Simulation summary

Within r2SCAN meta-GGA, the (100) face of tetragonal Ag1 Mg6 Rh1 (I4/mmm) (4.6 Å film) is found to have a theoretical E_gap of 0.00 eV.
rhombohedral Br6 Mo1 Rb1 (R-3m) was studied in HSE06 hybrid DFT, where its theoretical E_gap equals 1.00 eV.
The (110) face of tetragonal Ir1 Ru2 Sc3 (P4/mmm) (9.0 Å film) was studied in DFT (PBEsol), where its theoretical E_gap equals 0.00 eV.
Within r2SCAN meta-GGA, the (10-10) face of rhombohedral Mg1 N2 Ti1 (R-3m) (4.3 Å film) is found to have a theoretical E_gap of 0.00 eV.
Within r2SCAN meta-GGA, a slab model of the (100) surface of Ba1 Co1 Ni1 P2 (about 8 Å thick) is found to have a theoretical E_gap of 0.00 eV.
WCl3Br (Immm) was studied in HSE06 hybrid DFT, where its theoretical E_gap equals 1.08 eV.
Within HSE06 hybrid DFT, K3NbO2S2 (Fmm2) is found to have a theoretical E_gap of 4.25 eV.
Within MS-PBEl, the (0001) surface of Pt2AgTe3 (P-3m1) (5.2 Å film) is found to have a theoretical E_gap of 0.44 eV.
Within PBEsol+DMFT, monoclinic S10 Sn2 Ti2 V1 (C2/m) is found to have a theoretical E_gap of 0.00 eV.
The (110) surface of Sc3Ir2Cu (P4/mmm) (6.7 Å film) was studied in HSE03+SOC, where its theoretical E_gap equals 0.00 eV.
Within r2SCAN+SOC, the (110) face of tetragonal Bi1 Mg2 Pd1 (P4/mmm) (9.3 Å film) is found to have a theoretical E_gap of 0.00 eV.
The (10-10) face of rhombohedral Ga4 Pt1 Ru3 (R-3m) (3.7 Å film) was studied in HSE06 hybrid DFT, where its theoretical E_gap equals 0.00 eV.
Within r2SCAN meta-GGA, monoclinic Br1 Cl3 Fr1 K2 Rb1 (Pm) is found to have a theoretical E_gap of 5.09 eV.
Within DFT (PBEsol), monoclinic In8 P3 Sb5 (Cm) is found to have a theoretical E_gap of 0.00 eV.
Within HSE06 hybrid DFT, the (110) surface of SrCa2Al (P4mm) (5.4 Å film) is found to have a theoretical E_gap of 0.00 eV.
The (001) surface of Ti2NbIn (Cmcm) (9.4 Å film) was studied in r2SCAN+SOC, where its theoretical E_gap equals 0.00 eV.
monoclinic Ag2 In2 Se1 Te3 (C2) was studied in r2SCANh, where its theoretical E_gap equals 0.96 eV.
The (110) face of B2 VTc (4.2 Å film) was studied in HSE12s, where its theoretical E_gap equals 0.00 eV.
cubic Ba3 Pd4 Zn4 (I-43m) was studied in HSE06 hybrid DFT, where its theoretical E_gap equals 0.00 eV.
Within HSE06+D3(BJ), a sheet of GaS (C2/m) (1 layer) is found to have a theoretical E_gap of 3.32 eV. Experimentally, GaS (beta-GaS, hexagonal layered, P63/mmc) has a band gap of 2.44 eV (few layers, 10.3 nm, spectroscopic imaging ellipsometry).
Fe13CoIr2 (P4/mmm) was studied in HSE06 hybrid DFT, where its theoretical E_gap equals 0.00 eV.
NiYb (Pnma) was studied in HSE06 hybrid DFT, where its theoretical E_gap equals 0.00 eV.
Within HSE03+SOC, the (110) face of cubic I1 Nb1 Se1 (F-43m) (9.4 Å film) is found to have a theoretical E_gap of 0.24 eV.
Within r2SCAN+SOC, trigonal O6 Sb1 Te1 Tl1 (P312) is found to have a theoretical E_gap of 2.26 eV.